CrB-type YGe by HISS -> calculated E_gap 0.00 eV; vs experiment: band gap = 0 eV (metallic, no gap)
AlZnAu₂Sc₄ (space group R3̄m) by HSE06 -> calculated E_gap 0.00 eV
AuSrP (space group I4̄m2) by HSE12s -> calculated E_gap 0.00 eV
Ag₂YbLiP₂ (space group P3̄m1) by LAK (remark: 4f levels left out) -> calculated E_gap 0.35 eV
Sn₄Au₄LaSr (space group P4mm), 1 + 1 superlattice by SCAN -> calculated E_gap 0.00 eV
ordered Ga₀.₅Al₀.₅Se₀.₅S₀.₅, 2D form by HISS -> calculated E_gap 3.13 eV
RuCo₂Cr (space group I4̄m2) by PBEsol -> calculated E_gap 0.00 eV
ZnAuPtPd (space group P4/mmm), 1 + 1 superlattice by optB86b-vdW -> calculated E_gap 0.00 eV
AuCa₂N (space group Cmcm) by HSE06 -> calculated E_gap 0.00 eV
RuPd (space group P6̄m2), 3 + 3 superlattice by HSE06 -> calculated E_gap 0.00 eV
ordered PbCd₀.₅Hg₀.₅S₁.₅Se₀.₅ (space group R3m), 1 + 1 superlattice by MN12-SX -> calculated E_gap 1.16 eV
ordered NiZr₀.₅Ti₀.₅ (space group Pm), 1 + 1 superlattice by WC -> calculated E_gap 0.00 eV
RhSbS (space group P2₁3) by r2SCANh -> calculated E_gap 1.59 eV
AlB2-type YB₂ by HSE12s -> calculated E_gap 0.00 eV; vs experiment: band gap = 0 eV (metallic, no gap)
ordered RbIn₀.₅Ga₀.₅AsH (space group P3m1), 3 + 3 superlattice by PBE0 -> calculated E_gap 1.82 eV
ordered Ba₀.₂₅Sr₀.₇₅InAs₀.₅P₀.₅ (space group I4mm), 1 + 1 superlattice by HSE06 -> calculated E_gap 0.00 eV
ordered CdTe₀.₅S₀.₅Se₂ (space group C2/m), 1 + 1 superlattice by PBEsol -> calculated E_gap 0.00 eV
delafossite AgAlO2 (space group R-3m) by B3PW91 -> calculated E_gap 3.21 eV; vs experiment: band gap = 3.2 eV (3-layer polytype, powder, diffuse reflectance)
BiInTeSe (space group P3m1), 3 + 3 superlattice by r2SCAN (remark: doubtful: the gap is so narrow that the bands may be crossed or inverted) -> calculated E_gap 0.02 eV
AuCuS₂F₂ (space group P2/m), 1 + 1 superlattice by HISS+SOC -> calculated E_gap 0.00 eV
Pt2Ag5Au5 (space group Pmmm), 1 + 1 superlattice by r2SCAN -> calculated E_gap 0.00 eV
Lu₂H₂ClI₃ (space group P3m1) by r2SCAN+rVV10 -> calculated E_gap 3.49 eV
ordered Sn₀.₅Ge₀.₅Se₂ (space group I4̄), 3 + 3 superlattice by DD-PBE0 -> calculated E_gap 2.29 eV
Cu₂BeSiSe₄ (space group Amm2) by SCAN -> calculated E_gap 0.00 eV
NaScS2 (space group P3m1) by PBEsol -> calculated E_gap 1.52 eV
cubic BaZrO3 (space group Pm-3m) by HSEsol -> calculated E_gap 4.61 eV; vs experiment: band gap = 5.02 eV (powder, diffuse reflectance)
Sr4Pt2AuZn (space group P-6m2) by r2SCAN+SOC -> calculated E_gap 0.00 eV
VBi₂SbO₈ (space group I4̄), 1 + 1 superlattice by r2SCAN -> calculated E_gap 2.62 eV
SnCuCo₂ (space group Amm2) by r2SCAN -> calculated E_gap 0.00 eV
ZnSnTe₂ (space group P6₃mc) by optPBE-vdW -> calculated E_gap 0.46 eV
KAgBr2 (space group Pmmn), 2 + 2 superlattice by TPSS -> calculated E_gap 2.30 eV
ordered Ta₀.₅Nb₀.₅Ir₃ (space group P6̄m2), 1 + 1 superlattice by HSE06 -> calculated E_gap 0.00 eV